| Crystal | Symmetry | System | Method | Calculated band gap [eV] | experiment |
|---|---|---|---|---|---|
| orthorhombic Cs1 F3 Mo1 O2 | Imma, orthorhombic | - | HSE06 | 5.2 | - |
| Cs3Au3As2 | R-3m | - | DD-r2SCANH with spin-orbit coupling | 2.1 | - |
| Rb6(As2O7)(ClO4)2 | R-3m | - | DD-r2SCANH with spin-orbit coupling | 7.9 | - |
| trigonal CsTaF₆ (cesium hexafluorotantalate(V)) | P3m1, trigonal | - | PBE0 | 9.6 | - |
| monoclinic Ba(BF₄)₂ (barium tetrafluoroborate) | C2/m, monoclinic | - | HSE06 | 10.4 | - |
| rhombohedral Bi2Te3 | R-3m | - | r2SCAN+D4 | 0.8 | band gap = 0.13 eV (tetradymite-type, 300 K) |
| cubic Ru2 Sc1 | Fd3̄m, cubic | - | r2SCAN | 0.0 | Ru2 Sc1 (C14, P63/mmc): band gap = 0 eV (a metal, no gap) |
| orthorhombic F4 Sc1 Tl1 | Cmcm, orthorhombic | - | r2SCAN0 | 6.5 | - |
| orthorhombic Ca1 Ni1 Pb1 | Pnma, orthorhombic | - | r2SCAN | 0.0 | - |
| tetragonal Si1 Ta3 | I4̄, tetragonal | spin-restricted | PBE | 0.0 | Si1 Ta3 (A15, Pm-3n): band gap = 0 eV (a metal, no gap) |
| hexagonal Cs3 I1 Pt1 | P6̄m2, hexagonal | - | HSE06 | 2.8 | - |
| wurtz-stannite Li₂CdSnS₄ | - | - | HSEsol | 3.0 | band gap = 3.26 eV (powder, diffuse reflectance) |